DFT results

Compound, Space group, Case, Theory, Remark, Result, experiment
Pb3Cd2S5, R3m, -, rev-vdW-DF2, -, harmonic mean of the directional hole effective masses 0.819 m₀, -
orthorhombic In5GaAs3Sb3, "Pmm2, orthorhombic", +2.4% strain applied along the [100] axis, r2SCAN0, -, calculated Eg^dir 0.970 eV, -
Y6FeO12, R-3, -, MACE-MPA-0 (machine-learned potential), without LO-TO splitting, highest phonon wavenumber at q = 0 (without LO–TO splitting) 534 cm⁻¹, -
hexagonal Mg5Na, "P6/mmm, hexagonal", -, BLYP, -, cell volume per atom 27.5 A^3/atom, -
K2BaSnI6, R3, at 1 GPa, r2SCAN, -, cell volume per atom 46.2 A^3/atom, -
O1-NiO2, P-3m1, "+1.6% uniaxial strain along [1-100], other dimensions held", r2SCAN+rVV10, doubtful, average electron effective mass 0.77 m₀, -
rhombohedral PrKS2, "R-3m, rhombohedral", ε_biax = -0.8% in the (0001) plane, PBEsol, -, cell volume per atom 26.4 A^3/atom, "unstrained PrKS2 (R-3m): volume = 27.77 Å³/atom (302 K, diffraction)"
triclinic Pd2La3CaSi2, "P1, triclinic", -, r2SCAN, -, density of states within about 0.4 eV of the Fermi energy 0.641 states/eV per atom, -
BaSrAgBi, F-43m, -, r2SCAN, doubtful: the gap is so narrow that the bands may be inverted, harmonic mean of the directional hole effective masses 0.184 m₀, -
hexagonal AgCu7, "P-6m2, hexagonal", ε_biax = +0.75% in the (10-10) plane, r2SCAN, -, lattice constant c 4.236 Å; ρ 9.284 g cm⁻³; nearest-neighbor distance averaged over all atoms 2.548 Å; minimum distance from Cu to its nearest neighbors 2.496 Å; maximum first-shell Cu–neighbour separation r_max 2.720 Å; lattice strain Δd/d0 of the (10-10) planes -0.882 %, -
orthorhombic Sn2Al2AgLiSe8, "Imm2, orthorhombic", "uniaxial ε_[001] = +1.5%, ε⊥ = 0", GW (G0W0 from PBEsol), -, calculated Eg^dir 0.606 eV; median optical excitation energy 4.903 eV, -
orthorhombic InLaCa2S4, "Imma, orthorhombic", "Imma-type order, 46% pairs of dissimilar atoms", r2SCAN, -, ΔE relative to the P2/m configuration 0.032 meV per atom, -